Calculated properties

When KCsGeTeS2 (C2/m) is calculated with r²SCAN+rVV10 shifted to the HSE06 gap, the theoretical absorption threshold measured from the band-gap energy is 0.39 eV, the threshold energy for direct absorption of 10 per micrometer is 3.68 eV, the α at 589 nm (direct transitions only) is 0.00 per μm and the ideal solar cell efficiency for a 0.5 μm thick absorber with direct absorption only is 6.3 %.
When InPtY2 (P4/mmm) is calculated with DFT (r2SCAN), the principal EFG component Vzz at the Y site is 0.90 ×10²¹ V/m², the Y quadrupolar asymmetry parameter ηQ is 0.00, the principal EFG component Vzz at the In site is -9.14 ×10²¹ V/m², the In quadrupolar asymmetry parameter ηQ is 0.00, the modulus of the indium nuclear quadrupole coupling e²Qq/h is 171 MHz and the highest nuclear quadrupole resonance frequency of indium is 28.4 MHz.
We ran r²SCAN shifted to the HSE06 gap on InScO3 (Pnma) and found that its threshold energy for direct absorption of 1 per micrometer is 4.88 eV, its theoretical absorption threshold measured from the band-gap energy is 0.43 eV, its threshold energy for direct absorption of 10 per micrometer is 5.70 eV, its α at 589 nm (direct transitions only) is 0.00 per μm and its ideal solar cell efficiency for a 0.5 μm thick absorber with direct absorption only is 0.0 %.
We ran DFT (r2SCAN) on K3TcO3 (Cmcm) and found that its minimum technetium–oxygen bond distance d_min is 1.83 Å and its minimum potassium–oxygen bond distance d_min is 2.69 Å.
We ran DFT (r2SCAN) on Ga6RuY2 (P-3m1) and found that its lightness (L*) is 79, its color coordinate a* is 1, its CIELAB yellow-blue coordinate b* is -1 and its C*ab is 1.
When Li4Y3SbS8 (R-3m) is calculated with DFT (r2SCAN), the principal EFG component Vzz at the Y site is 1.08 ×10²¹ V/m², the Y quadrupolar asymmetry parameter ηQ is 0.39, the principal EFG component Vzz at the Sb site is -1.13 ×10²¹ V/m², the Sb quadrupolar asymmetry parameter ηQ is 0.00, the modulus of the antimony nuclear quadrupole coupling e²Qq/h is 14.8 MHz and the highest nuclear quadrupole resonance frequency of antimony is 4.44 MHz.
When C7H10F6O4 (C2/c) is calculated with r²SCAN+rVV10, the average atomic basin volume of carbon from Bader analysis is 5.7 Å3, the average atomic basin volume of hydrogen from Bader analysis is 5.4 Å3, the average atomic basin volume of oxygen from Bader analysis is 14.1 Å3 and the average atomic basin volume of fluorine from Bader analysis is 14.5 Å3.
We ran DFT (r2SCAN) on OsNiLa (Imma) and found that its plasma energy is 3.98 eV, its square root of the mean-square Fermi velocity is 4.08 ×10⁵ m/s, its interconnect figure of merit ρλ is 13.5 ×10⁻¹⁶ Ω m², its minimum plasma energy ħω_p is 2.97 eV, its largest principal plasma frequency is 5.45 eV and its resistivity × MFP along the best axis is 7.79 ×10⁻¹⁶ Ω m².
We ran DFT (r2SCAN) on Fe3Ti (Cmcm) and found that its reflectivity (450 nm) is 52 %, its reflectivity (550 nm) is 52 %, its reflectivity (633 nm) is 54 % and its reflectivity (650 nm) is 54 %.
When Pu3TlK4O12 (I4/m) is calculated with r²SCAN+U, the V/N is 16.4 Å³/atom.
When C3H4LiN7O (P-1) is calculated with r²SCAN+rVV10, the energy separation between the two highest valence bands is 0.00 eV.
We ran r²SCAN+rVV10 on LiTl2RhCl6 (P-3m1) and found that its in-plane (ab) hole effective mass is 1.9 m_e and its hole effective mass along the c axis is 4.3 m_e.
We ran DFT (r2SCAN) on the 119Sn Mössbauer resonance in SnGa2Y2 (P4/mbm) and found that its Sn Mössbauer isomer shift with respect to CaSnO3 or SnO2 is 1.78 mm/s, its Mössbauer quadrupole splitting of tin is 1.05 mm/s, its principal EFG component Vzz at the Sn site is -12.6 ×10²¹ V/m² and its Sn quadrupolar asymmetry parameter ηQ is 0.00.
When C8H8Cd2N16 (P2_1/c) is calculated with r²SCAN+rVV10, the V/N is 10.9 Å³/atom. Measurements on C8H8Cd2N16 (P21/c) find a volume of 11.20 Å³/atom (293 K, diffraction).
When Bi2AsTe (R-3m) is calculated with r²SCAN+rVV10, the C11 is 90.0 GPa, the C12 is 55.7 GPa, the C13 is 50.4 GPa, the C33 is 70.4 GPa, the C44 is 37.2 GPa and the C14 is 23.3 GPa.
We ran r²SCAN+rVV10 on La3AgSiTe7 (P63) and found that its minimum silicon–tellurium bond distance d_min is 2.49 Å, its minimum silver–tellurium bond distance d_min is 2.71 Å and its minimum lanthanum–tellurium bond distance d_min is 3.25 Å.